Simulation summary

Crystal; Symmetry; Case; Theory; Remark; Result; measured
C4Hf3Zr; R-3m, No. 166; -; PBE; -; theoretical electronic band gap 0.0 eV; -
GeN2Zn; R-3m, No. 166; -; PBE; -; hole effective mass mh* harmonically averaged over directions 0.628 m0; -
MoNb2; Fmmm, No. 69; -; PET-OMAD-S (machine-learned potential); -; enthalpy of formation 0.0 eV per atom; -
BiMn2O6Sc; R3, No. 146; uniaxially strained by +2.4% along [0001]; PBE0; -; magnetic moment 0.8 Bohr magnetons per atom; -
AlAsNi2; Pmn21, No. 31; -; PBEsol; doubtful; DOS at EF 0.347 states/eV per atom; -
PtS5SeSn2; Cm, No. 8; -; r²SCAN+rVV10; doubtful: it includes the strain energy of another functional's geometry; enthalpy of formation -0.6 eV per atom; -
C4Si3V; P3m1, No. 156; -; MACE-MPA-0 (machine-learned potential); -; mean atomic volume 11 Å³ per atom; -
AgCl6Cs2Y; Fm-3m, No. 225; -; PET-OMat-S (machine-learned potential); -; enthalpy of formation -2.0 eV per atom; -
Pd6ScTa; P4/mmm, No. 123; uniaxially strained by -3% along [110]; PBEsol; -; mean atomic volume 15 Å³ per atom; -
MoS3TeV; P3m1, No. 156; (0001)-plane biaxial strain: +2.4%, cell clamped out of plane; LDA; -; magnetic moment 0.1 Bohr magnetons per atom; -
MnTe2Zn; Cm, No. 8; -; HSE06; -; magnetic moment 0.0 Bohr magnetons per atom; -
TeZn; P6422, No. 181; +2.25% isotropic strain within the (0001) plane; HSE06@PBE; -; theoretical minimum direct band gap 0.839 eV; unstrained TeZn (F-43m): band gap 2.26 eV
In3Al2As3Sb2; R3m; -; PBE+D3(BJ); -; mean atomic volume 29 Å³ per atom; -
Ru3Ti2W; Cmmm, No. 65; -1.5% strain along [100], no Poisson relaxation; PBE; -; "DOS within ~0.2 eV of EF 0.987 states/eV per atom; energy difference ΔE with respect to the unstrained lattice 4.176 meV/atom; tension-positive uniaxial stress -5.544 GPa"; -
wurtzite GaN; P63mc; -0.75% biaxial strain in the (0001) plane; HSE06@PBE; -; theoretical electronic band gap 3.3 eV; unstrained GaN (P63mc): band gap 3.4 eV (bulk)
FePdSc; Imma, No. 74; -; SCAN; -; magnetic moment 0.8 Bohr magnetons per atom; -